Simulation summary

| compound | symmetry | system | measured | theory | remark | result |
|---|---|---|---|---|---|---|
| Ga₃PSb₂(100) | Imm2, No. 44 | 4.2 Å slab | - | PET-OMat-S+D3(BJ) (machine-learned potential) | - | surface formation energy 0.62 J m-2 |
| Ge₃Sn | Cm, No. 8 | neutral point defect Sn_Ge (site 2 of 9), 24-atom cell, Sn-rich growth conditions | - | DFT-PBEsol | - | formation enthalpy 0.07 eV |
| moncheite (PtTe₂) | - | neutral point defect Teᵢ, 27-atom cell, Pt-rich growth conditions | - | DFT-PBE | - | formation enthalpy 3.88 eV |
| NbO₅Sb | Cmc2₁, No. 36 | - | - | SevenNet-0 (machine-learned potential) | doubtful: the cell and its end members may not have kept one structure | enthalpy of mixing ΔH_mix from the Cmcm end members Sb₂O₅ and Nb₂O₅ 26.23 meV/atom |
| altaite (PbTe) | - | - | volume 33.36 Å³/atom (120 K, diffraction) | DFT (r2SCAN) | - | volume 34.9 Å3/atom |
| IrSi₂Ti | - | thin film exposing the (010) face, ca. 9 Å thick, in the ordered crystal's own setting | - | DFT-PBE | - | DOS near EF (about ±0.2 eV) 0.703 states/eV per atom |
| alpha-cristobalite-like CO₂(001) | - | 5.6 Å slab | - | DFT (r2SCAN) | doubtful: it includes the strain energy of another functional's geometry | surface formation energy -0.45 J m-2 |
| Cl₃HRb₄(110) | P4/mmm, No. 123 | 16.2 Å slab | - | PBE0@PBE | - | calculated energy band gap 4.51 eV |
| TaWS2Se2 | P-6m2 | P substituting for Se, 1 in 8 | - | vdW-DF-cx | doubtful: the cells may differ in a second way, such as a distortion that only some of them made, so their differences needn't come from the stated change | DOS near EF (about ±0.4 eV) 0.450 states/eV per atom |
| 3C-SiC | F-43m | (110) surface, 6.2 Å film, hydrogen-capped | - | DFT-PBE | - | electron affinity 2.70 eV |
| AuPt₃ | Pm3̄m, No. 221 | - | - | DFT-PBE | - | DOS near EF (about ±0.4 eV) 1.040 states/eV per atom |
| Al₃Lu(0001) | P6₃/mmc, No. 194 | 6.9 Å slab | - | DFT-PBEsol | - | surface formation energy 1.34 J m-2 |